Simulation summary

crystal  space group  case  method  remark  result  measured
U5B2C5  Cmmm, no. 65  -  r2SCAN meta-GGA  the magnetic order is undecided  largest atomic moment 1.33 μB; magnetisation 0.00 T; size of the spin polarisation at Fermi level 0.0 %  -
V2Zn4O  R-3m  -  r2SCAN meta-GGA  -  magnetic moment 0.00 μB per atom  -
Li2Hg2O2BrCl  Pmma, no. 51  -  DFT (PBE)  -  formation energy -1.04 eV per atom  -
LiHgInPb  Pmm2, no. 25  -  r2SCAN meta-GGA  -  calculated band gap 0.00 eV  -
Th6Bi2Sb  I4/mmm, no. 139  -  r²SCAN+rVV10  -  lowest plasma frequency of any direction 2.96 eV; highest plasma frequency of any direction 4.34 eV; root-mean-square Fermi velocity 5.12 10⁵ m/s; resistivity times mean free path 17.2 10⁻¹⁶ Ω m²; resistivity times mean free path, along the best axis 14.7 10⁻¹⁶ Ω m²; resistivity times mean free path, along the worst axis 26.3 10⁻¹⁶ Ω m²  -
Sc2(SO4)3  R-3c  -  r2SCAN meta-GGA  -  volume 14.8 Å³ per atom  volume 14.46 Å³/atom (diffraction)
CsNi2As2  I4/mmm, no. 139  -  r2SCAN meta-GGA  -  formation energy -0.45 eV per atom  -
BaAg2S2  P-3m1, no. 164  -  HSE06 hybrid DFT  -  calculated least direct gap 1.96 eV  -
Tl2InAlSe4  I-42m, no. 121  -  r²SCAN+rVV10  -  volume 26.9 Å³ per atom  -
Ca5Pb3  P6_3/mcm, no. 193  -  DFT (PBE)  -  magnetic moment 0.00 μB per atom  -
tungsten tetrachloride  P2_1/c, no. 14  -  r²SCAN+rVV10  -  volume 23.4 Å³ per atom  -
RbRh2VTe6  P-31m, no. 162  -  r²SCAN+rVV10  -  volume 32.9 Å³ per atom  -
CoBe2Al  Fm-3m, no. 225  -  r2SCAN meta-GGA  -  density 4.44 g/cm³; cohesive energy 4.09 eV/atom; states at Fermi level 0.456 per eV per atom  -
ordered Zr0.9Ti0.1  Amm2, no. 38  -  r2SCAN meta-GGA  -  formation energy 0.03 eV per atom  -
ErPtAs  P6_3mc, no. 186  -  DFT (PBE)  -  volume 20.0 Å³ per atom  -
CsCrICl2  Pnma  -  r²SCAN+rVV10  -  calculated band gap 0.93 eV  -
KLuW  C2/c, no. 15  -  r2SCAN meta-GGA  -  volume 12.9 Å³ per atom  volume 12.78 Å³/atom (293 K, diffraction)
CsRbCr2Br6  Cc, no. 9  -  r²SCAN+rVV10  -  formation energy -1.44 eV per atom  -
Sr2VO3Cl  P4/nmm, no. 129  double counting: following, kelvin: 600  PBEsol+DMFT at 600 K, paramagnetic  -  gap of the paramagnet by DMFT 0.8 eV; paramagnet's largest lasting local moment along one axis by DMFT 1.9 μB; largest instantaneous local moment along one axis by DMFT 2.14 μB  -
CaBeC2  Amm2, no. 38  -  r2SCAN meta-GGA  -  volume 11.7 Å³ per atom  -
Ac4BiO4Br  Cm, no. 8  -  r²SCANh  -  volume 26.3 Å³ per atom  -
RbBa2Br5  P21/c  -  r2SCAN meta-GGA  -  electronic permittivity by r2SCAN 3.11  -
RuAsP  Pmn2_1, no. 31  -  r2SCAN meta-GGA  -  energy given off on taking up O2 5.31 eV per molecule; mass that the first step takes up as O2 9.7 %  -
strontium molybdate(IV)  P2_1/m, no. 11  -  a test of r²SCAN+U's magnetic order (no splitting calculated)  -  mean altermagnetic splitting in HSE06 0.000 eV  -
EuVO4  I41/amd  -  DFT (PBEsol)  -  energy to lift an f electron into the empty bands, in the Hubbard-I limit 7.8 eV  -
AgHgI3  Cc, no. 9  -  r²SCAN+rVV10  -  density 6.13 g/cm³; energy above competing phases 12 meV/atom; cohesive energy 1.94 eV/atom  -
BeGa2Se4  I-4  -  HSE06 hybrid DFT  -  calculated least direct gap 2.87 eV  -
ScRe2O6  P2_1/c, no. 14  -  DFT (PBE)  -  volume 11.4 Å³ per atom  -
Ra4BaO5  P6_3/mmc, no. 194  -  r2SCAN meta-GGA  -  formation energy -2.56 eV per atom  -
Zn2NI  Pnma, no. 62  -  DFT (PBE)  -  magnetic moment 0.00 μB per atom  -
Ba2PbO  I4/mcm, no. 140  -  DFT (PBE)  -  magnetic moment 0.00 μB per atom  -
K2Cu(CO3)2  Fdd2, no. 43  -  r2SCAN meta-GGA  -  density 2.82 g/cm³; energy above competing phases -45 meV/atom; cohesive energy 5.06 eV/atom  density 2.79 g/cm³ (single crystal)